Computed values

L21 ZrCu2In, at 6 GPa by PET-OMAD-S (machine-learned potential) => V/N 15 Å³ per atom; vs experiment: ZrCu2In (Fm-3m) at ambient pressure: volume = 16.15 Å³/atom (diffraction)
monoclinic ordered Hg0.75Zn0.25Se0.5S0.25Te0.25 (space group Cm) by hybrid DFT (HSE06) => hole effective mass (harmonic mean over directions) 0.139 mₑ, alloy formation enthalpy from the R3m parent compounds Hg3ZnS3Te and Hg3ZnSe3Te 2.338 meV atom⁻¹
tetragonal Ca2Ag3La (space group P4/mmm) by SevenNet-0 (machine-learned potential) => bulk elastic modulus 40 GPa
trigonal ordered Cd0.25Zn0.75Se0.75Te0.25 (space group P3m1), +1.5% uniaxial strain along [11-20] by SevenNet-0 (machine-learned potential) (remark: without LO-TO splitting) => highest phonon wavenumber at q = 0 (without LO–TO splitting) 203 cm^-1
rhombohedral Ra2LaSbO6 (space group R-3), +1.5% uniaxial strain along [11-20], other dimensions held by DFT (PBEsol) => ε_s 28
tetragonal Lu3Ni2O6 (space group I4/mmm) by PBEsol+DMFT => theoretical electronic band gap 0.0 eV
tetragonal ordered Ga0.2Al0.8P (space group I-4), on the lattice of GaAl4As5 by DFT (r2SCAN) => theoretical electronic band gap 2.1 eV
HfPd2 (space group I4/mmm) by WC (remark: without LO-TO splitting) => highest phonon wavenumber at q = 0 (without LO–TO splitting) 190 cm^-1
tetragonal Y3HfZn4 (space group P4/mmm), on the lattice of Sc3HfZn4 by hybrid DFT (HSE06) => DOS within ~0.2 eV of E_F 0.615 states/eV per atom
monoclinic Ga2S2Te (space group Cc) by PET-MAD-S 1.6 (machine-learned potential) => G_H 19.65 GPa, Young's modulus (Voigt–Reuss–Hill average) 48.69 GPa, Poisson's ratio from the Hill-averaged bulk and shear moduli 0.239, polycrystalline P-wave velocity 3.667 km/s, S-wave velocity of the polycrystalline material 2.148 km/s, θ_D^el 239.9 K
CuPt-ordered GaP0.5As0.5, +1% biaxial strain in the (0001) plane by DFT (LDA) => theoretical minimum direct band gap 0.736 eV; vs experiment: GaP0.5As0.5 (alloy, F-43m): smallest direct gap = 2.04 eV (polycrystal, 1e+17 carriers per cm³, 300 K, electroreflectance)
rhombohedral ordered MgSe0.25Te0.75 (space group R3m) by DFT (r2SCAN) => lowest q = 0 optical phonon frequency ν_opt (minus sign if imaginary) 32.68 cm^-1, κ_ph(300 K) perpendicular to the c axis 11.65 W/(m·K), c-axis component of the lattice thermal conductivity tensor at 300 K 8.866 W/(m·K)
orthorhombic Sr4Au6GaSi (space group Fmm2) by DFT (PBEsol) => E_form -0.7 eV/atom
SrP3 (space group C2/m) by hybrid DFT (HSE06) => theoretical electronic band gap 1.2 eV
orthorhombic BaAlGaSe4 (space group Ama2), -1.5% uniaxial strain along [001] by DFT (r2SCAN) (remark: without LO-TO splitting) => highest phonon wavenumber at q = 0 (without LO–TO splitting) 397 cm^-1
HfTe2 (space group P63mc), on the lattice of TiTe2 by rVV10 => theoretical electronic band gap 0.0 eV
orthorhombic Rh5Pb3 (space group Cmmm) by hybrid DFT (HSE06) => theoretical electronic band gap 0.0 eV
BaCa2Ag (space group P4/mmm) by DFT (r2SCAN) => E_form -0.1 eV/atom
tetragonal Cs2MgPbSe4 (space group I-42m) by PET-OMAD-S (machine-learned potential) => G_H 11.21 GPa, Young's modulus (Voigt–Reuss–Hill average) 28.21 GPa, C11 36.34 GPa, C12 7.81 GPa, C13 7.15 GPa, C33 62.84 GPa
monoclinic iodine(I) bromide (space group P21/c), at 4 GPa by PBEsol+D3 => V/N 29 Å³ per atom
tetragonal Y2Pd2O5 (space group P42/m) by DFT (PBEsol) => hole effective mass (harmonic mean over directions) 2.921 mₑ, G_H 51.15 GPa, Young's modulus (Voigt–Reuss–Hill average) 138.6 GPa, C11 230.2 GPa, C12 110.8 GPa, C13 108.5 GPa
LiMgZrAu (space group F-43m) by evGW0@PBEsol => theoretical electronic band gap 0.6 eV
monoclinic Rb2SnCd2Te4 (space group C2/m) by PET-OMAD-S (machine-learned potential) => bulk elastic modulus 20 GPa
orthorhombic ScAl2N3 (space group Imm2) by DFT (PBEsol) => hole effective mass (harmonic mean over directions) 2.183 mₑ, G_H 72.81 GPa, Young's modulus (Voigt–Reuss–Hill average) 192.4 GPa, Poisson's ratio from the Hill-averaged bulk and shear moduli 0.321, polycrystalline P-wave velocity 9.090 km/s